Simulation summary

Crystal & Symmetry & System & expt. & Method & Remark & Result \\
\hline
wurtzite AlN & P63mc & +2% biaxial strain in the (0001) plane, other dimensions held & - & DFT-PBEsol & - & mean nearest-neighbour (NN) spacing 1.924 Å; d$_{min}$(N–first shell) 1.924 Å; distance from nitrogen to the furthest atom in its first coordination sphere 1.925 Å \\
HfSiC$_{2}$ & P3m1 & - & - & DFT-PBEsol & doubtful & hole effective mass (harmonic mean over directions) 0.926 m_e \\
KRbF$_{2}$ & P4/mmm & - & - & DFT-PBE & - & atomic volume 21.9 Å^3/atom \\
CdCa & R$\bar{3}$m & - & - & r2SCAN+rVV10 & - & density of states within about 0.4 eV of the Fermi energy 0.595 states/eV per atom \\
tr3-CaSi$_{2}$ & - & -2.4% uniaxial strain along [1-100] & unstrained CaSi2 (3-layer polytype, R-3m): resistivity = 33.2 μΩ cm (polycrystal, 273 K) & DFT-PBEsol & - & bulk resistivity at room temperature 31.4 micro-ohm cm \\
rock-salt CaS & Fm-3m & -1.2% uniaxial strain along [001] & - & DFT-PBE & doubtful & effective mass of electrons 0.42 m_e \\
CaCl$_{2}$ & Fm$\bar{3}$m & - & CaCl2 (Pnnm): band gap = 10.5 eV (single crystal, XPS and quantum yield) & GW (G0W0@PBE) & - & computed E$_{gap}$ 7.47 eV \\
zinc-blende InP & F-43m & -1.5% biaxial strain in the (001) plane & unstrained InP (F-43m): hole mass = 0.56 m_e (300 K) & vdW-DF-C09 & - & hole effective mass (harmonic mean over directions) 0.107 m_e; energy relative to the unstrained structure 3.245 meV per atom; half-trace of the in-plane stress tensor (compression negative) -1.354 GPa \\
hexagonal diamond Si & P6$_{3}$/mmc & at 8 GPa & Si (Fd-3m) at ambient pressure: smallest direct gap = 3.4 eV (298 K, at Γ) & HSE06@PBE & - & computed direct gap E$_{g}$,dir 1.923 eV \\
TiCu2Al & Fm-3m & - & - & DFT (LDA) & - & formation energy per atom -0.34 eV/atom \\
AgKF$_{4}$ & I4/mcm & - & volume = 16.17 Å³/atom (diffraction) & DFT-PBEsol & - & atomic volume 16.6 Å^3/atom \\
AlScN$_{2}$ & P4/mmm & - & - & DFT-PBEsol & - & bulk modulus K 227 GPa \\
CdZn$_{3}$Se$_{4}$ & P$\bar{4}$3m & - & CdZn3Se4 (alloy, F-43m): band gap = 2.46 eV (film, 15 K, photoluminescence) & GLLB-SC & - & computed E$_{gap}$ 2.03 eV \\
Ge$_{3}$Si & P$\bar{4}$m2 & +1.5% uniaxial strain along [001] & - & DFT-PBEsol & - & Θ$_{D}$ (elastic) 396.6 K \\
Ag$_{3}$Sb & P$\bar{3}$m1 & - & - & DFT-PBEsol & - & density of states within about 0.2 eV of the Fermi energy 0.311 states/eV per atom; free-carrier plasma energy averaged over all directions 8.051 eV; ħω_p,ab 8.456 eV; free-carrier plasma energy in the c direction 7.172 eV; mean ρ$_{0}$ × λ over crystal directions 9.638 10⁻¹⁶ Ω m²; in-plane ρλ product 8.843 10⁻¹⁶ Ω m² \\
Mo$_{2}$WTa & Fm$\bar{3}$m & - & - & DFT-PBEsol & - & c$_{44}$ 105.9 GPa; free-carrier plasma energy averaged over all directions 7.611 eV; mean ρ$_{0}$ × λ over crystal directions 7.322 10⁻¹⁶ Ω m²; ν$_{VRH}$ 0.304; longitudinal wave velocity of the polycrystalline aggregate 5.508 km/s; S-wave velocity of the polycrystalline material 2.922 km/s \\
KH & Fm-3m & - & volume = 23.15 Å³/atom (diffraction) & DFT (LDA) & - & atomic volume 20.6 Å^3/atom \\
Zn$_{2}$SSe & P$\bar{4}$m2 & -3% biaxial strain in the (001) plane & - & DFT-PBEsol & - & c$_{33}$ 117.6 GPa; c$_{44}$ 42.15 GPa; energy relative to the unstrained structure 11.61 meV per atom; half-trace of the in-plane stress tensor (compression negative) -2.912 GPa; ν$_{VRH}$ 0.332; longitudinal wave velocity of the polycrystalline aggregate 4.938 km/s \\
Os & P63/mmc & +0.8% biaxial strain in the (0001) plane & - & optB86b-vdW & - & in-plane ρλ product 6.544 10⁻¹⁶ Ω m²; ρλ figure of merit for c-axis transport 4.368 10⁻¹⁶ Ω m²; energy relative to the unstrained structure 5.077 meV per atom; half-trace of the in-plane stress tensor (compression negative) 6.701 GPa \\
α-B & R$\bar{3}$m & - & B (phase not stated): Poisson's ratio = 0.21 (fiber), longitudinal speed of sound = 14.2 km/s (ceramic, ultrasonic velocity), transverse speed of sound = 9 km/s, Debye temperature = 1220 K (calorimetric, fit at T near theta/2) & DFT-PBEsol & - & c$_{33}$ 611.5 GPa; c$_{44}$ 205.8 GPa; ν$_{VRH}$ 0.144; longitudinal wave velocity of the polycrystalline aggregate 13.99 km/s; S-wave velocity of the polycrystalline material 9.022 km/s; Θ$_{D}$ (elastic) 1530 K \\
NaRb$_{3}$Br$_{4}$ & Pm$\bar{3}$m & - & - & PBE+D4 & doubtful: the cell and its end members may not have kept one structure & mixing enthalpy with respect to Fm$\bar{3}$m NaBr and Fm$\bar{3}$m RbBr 54.46 meV per atom \\
MoWTiC$_{2}$ & R3m & - & - & r2SCAN+SOC & doubtful: it includes the strain energy of another functional's geometry & formation energy per atom -0.28 eV/atom \\
InAg$_{2}$Au & P$\bar{3}$m1 & - & - & PET-MAD-S 1.6 (machine-learned potential) & - & atomic volume 18.8 Å^3/atom \\
KCuTe & P4/nmm & - & - & DFT (LDA) & - & formation energy per atom -0.52 eV/atom \\